First-principles data

compound & space group & theory & result & experimental value \\
\hline
Cs₈Co₂Se₆I₃ & Cm & r²SCAN+rVV10 & total magnetic moment per atom 0.00 Bohr magnetons per atom & - \\
Tl4Ca3Mn2S7 & P3m1 & DFT (r2SCAN) & total magnetic moment per atom 0.00 Bohr magnetons per atom & - \\
PdSnF₈ & Imm2 & DFT (r2SCAN) & total magnetic moment per atom 0.00 Bohr magnetons per atom & - \\
Rb₃Cu₄O₈ & P1̄ & DFT (r2SCAN) & formation energy -0.98 eV atom⁻¹ & - \\
Ti3SbN & Cmcm & DFT (r2SCAN) & density 6.25 g/cm³; E_coh per atom 5.39 eV atom⁻¹; Fermi-level density of states 0.76 per eV per atom & - \\
NaCaAl₄ & F4̄3m & DFT (PBE) & formation energy -0.13 eV atom⁻¹ & - \\
IrSbTe & P2₁3 & DFT (r2SCAN) & volume 22.3 A^3/atom & - \\
CdZnTe₂ & I4̄2d & hybrid DFT (HSE06) & theoretical smallest direct gap 1.79 eV & - \\
CaAuF₇ & Imma & DFT (r2SCAN) & formation energy -2.07 eV atom⁻¹ & - \\
K2FeO3 & C2/c & r²SCAN+U & formation energy -1.61 eV atom⁻¹ & - \\
LiAuI₂ & C2/m & hybrid DFT (HSE06) & theoretical smallest direct gap 3.41 eV & - \\
Ca₂YH₇ & P3m1 & DFT (r2SCAN) & volume 11.3 A^3/atom & - \\
RbUO3 & Pm-3m & DFT (r2SCAN) & maximum local moment m_max 0.93 Bohr magnetons; saturation magnetic polarisation Js 0.00 T; energy of the lowest non-ferromagnetic order relative to the ferromagnetic state -15 meV per magnetic atom & ordered moment = 0.2 μB (for U, roughly, at a low temperature, by neutron diffraction, on a powder) \\
NaLu4O4I5 & Pm & DFT (PBE) & volume 29.9 A^3/atom & - \\
NaAlO2 & P41212 & G0W0@r²SCAN & theoretical Eg,dir − Eg (G0W0, no excitonic effects) 0.00 eV & - \\
TcF4 & I-42m & DFT (r2SCAN) & maximum altermagnetic spin splitting 0.06 eV; average altermagnetic spin splitting 0.016 eV; energy of the lowest non-altermagnetic order relative to the lowest altermagnetic order 0.0 meV per magnetic atom & - \\